Bulk modulus: theory against experiment

delafossite LaCuO2 (R-3m)
- calculated, r2SCAN meta-GGA: 108 GPa
- calculated, GGA-PBEsol: 110 GPa
- calculated, r2SCAN+rVV10: 111 GPa
- calculated, PET-OMAD-S (machine-learned potential): 115 GPa
- calculated, HSE06 hybrid DFT: 107 GPa
- calculated, r2SCAN+U+rVV10: 110 GPa
- calculated, DFT-LDA: 119.3 GPa
- calculated, the RPA on the bulk modulus (on r2SCAN's orbitals): 108.8 GPa
- measured: 154 GPa (delafossite, powder, 298 K, 3rd-order Birch-Murnaghan fit, high-pressure XRD)

siderite (FeCO3) (R-3c)
- calculated, r2SCAN+D4, under hydrostatic pressure: 123 GPa
- calculated, PBE0: 119 GPa
- calculated, PBEsol, Reuss's bound at 300 K, on the crystal relaxed again in that: 110 GPa
- calculated, LDA, under hydrostatic pressure: 131 GPa
- calculated, DFT-LDA: 138 GPa
- calculated, HSE06 hybrid DFT: 118 GPa
- calculated, GGA-PBE: 107 GPa
- calculated, r2SCAN meta-GGA: 124 GPa
- measured: 123.7 GPa (siderite, isotropic polycrystal average)

Fe2B (I4/mcm)
- calculated, GGA-PBEsol: 246 GPa
- measured: 235 GPa (powder, X-ray diffraction in a diamond anvil cell)
- measured: 164 GPa

rock-salt LaS (Fm-3m)
- calculated, vdW-DF-cx: 89.3 GPa
- calculated, PBE+D3: 87.3 GPa
- calculated, HSE06 hybrid DFT: 87 GPa
- calculated, vdW-DF3-opt2: 86.9 GPa
- calculated, GGA-PBE: 81 GPa
- calculated, r2SCAN meta-GGA: 84.6 GPa
- calculated, LAK: 78.3 GPa
- calculated, r2SCANh: 86.6 GPa
- measured: 83 GPa (fcc)